{"formula": "triclinic PbP₂O₆", "sg": "P1̄", "xc": "r2SCAN+rVV10", "energy of formation [eV/atom]": -2.19}
{"formula": "orthorhombic Y-Th-Ni-Zn compound Y₂Th₄Ni₂Zn", "sg": "Immm", "xc": "r2SCAN+rVV10", "remark": "the magnetic order is undecided", "largest atomic moment [μB]": 0.12, "magnetisation [T]": 0.08, "size of the spin polarisation at Fermi level [%]": 9, "lead of parallel spins over the best other order [meV per magnetic atom]": 2}
{"formula": "triclinic CaMn₃B₈O₁₆", "sg": "P1", "xc": "r2SCAN+U", "volume [Å³/atom]": 8.6}
{"formula": "orthorhombic ruthenium dinitride", "sg": "Pnnm", "xc": "GGA-PBE", "net moment [μB/atom]": 0.00}
{"formula": "monoclinic silver iron indium sulfide Ag₅Fe₃In₂S₁₀", "sg": "Pm", "xc": "r²SCAN", "density [g/cm³]": 4.69, "energy above competing phases [meV/atom]": 26, "cohesive energy [eV/atom]": 3.60}
{"formula": "Ni9O10", "sg": "C2/m", "xc": "r2SCAN+U", "volume [Å³/atom]": 9.4}
{"formula": "trigonal yttrium gold telluride YAuTe₂", "sg": "P3̄m1", "xc": "r2SCAN+rVV10", "volume [Å³/atom]": 27.7}
{"formula": "tetragonal rubidium tetrachloroferrate(III)", "sg": "I4₁/a", "xc": "r2SCAN+rVV10", "net moment [μB/atom]": 0.00}
{"formula": "CsTiF4", "sg": "P4/mmm", "xc": "GGA-PBEsol", "energy of formation [eV/atom]": -3.20}
{"formula": "tetragonal platinum dialuminide", "sg": "I4/mcm", "xc": "r²SCAN", "energy of formation [eV/atom]": -0.71, "experiment": "PtAl2 (Fm-3m): formation enthalpy -252 kJ/mol (quoted from the de Boer and Pretorius compilations)"}
{"formula": "triclinic Mn₄AsCl₅", "sg": "P1̄", "xc": "r2SCAN+U+rVV10", "density [g/cm³]": 3.36}
{"formula": "rhombohedral cesium lanthanum cobalt sulfide Cs₂La₂CoS₅", "sg": "R3m", "xc": "r2SCAN+rVV10", "energy of formation [eV/atom]": -1.77}
{"formula": "cubic Sc-Hf-Rh-Be compound ScHfRh₆Be", "sg": "F4̄3m", "xc": "r²SCAN", "density [g/cm³]": 10.94, "energy above competing phases [meV/atom]": 36, "cohesive energy [eV/atom]": 5.92, "states at Fermi level [per eV per atom]": 0.54}
{"formula": "orthorhombic Ir-Zn-In compound IrZn₂In", "sg": "Cmcm", "xc": "r²SCAN", "energy of formation [eV/atom]": -0.19}
{"formula": "FeB-type zirconium monosilicide", "xc": "GGA-PBE", "bulk modulus [GPa]": 143}
{"formula": "monoclinic yttrium cobalt germanide Y₂CoGe₂", "sg": "C2/m", "xc": "r²SCAN", "largest atomic moment [μB]": 1.20, "magnetisation [T]": 0.06, "size of the spin polarisation at Fermi level [%]": 59, "lead of parallel spins over the best other order [meV per magnetic atom]": 5}
{"formula": "monoclinic sodium nickel iron oxide Na₂NiFeO₄", "sg": "C2/m", "xc": "r2SCAN+U", "remark": "the magnetic order is undecided", "net moment [μB/atom]": 0.75}
{"formula": "monoclinic LiBi₂SbO₆", "sg": "C2/c", "xc": "DD-r2SCANH with spin-orbit coupling", "excess of the least direct gap over the band gap by DD-r2SCANH [eV]": 0.00}
{"formula": "SrZn2N2", "sg": "P-3m1", "xc": "r2SCANh", "volume [Å³/atom]": 13.3}
{"formula": "BaZrTe3", "sg": "Cmcm", "xc": "r2SCAN+rVV10", "density [g/cm³]": 6.04, "cohesive energy [eV/atom]": 4.60, "states at Fermi level [per eV per atom]": 0.02}
{"formula": "Cs2Co2O5", "sg": "R32", "xc": "r2SCAN+U+rVV10", "largest atomic moment [μB]": 2.79, "magnetisation [T]": 0.00, "lead of parallel spins over the best other order [meV per magnetic atom]": -450}
{"formula": "orthorhombic antiperovskite Sr₃SiO", "xc": "r²SCAN", "density [g/cm³]": 3.97, "energy above competing phases [meV/atom]": -19, "cohesive energy [eV/atom]": 4.07}
{"formula": "trigonal Mo₃PoTe₅", "sg": "P3", "case": "spin polarization neglected", "xc": "r2SCAN+D4", "calculated least direct gap [eV]": 0.58}
{"formula": "tetragonal calcium yttrium tin oxide Ca₂Y₂Sn₂O", "sg": "I4/mmm", "xc": "r2SCAN+rVV10", "net moment [μB/atom]": 0.00}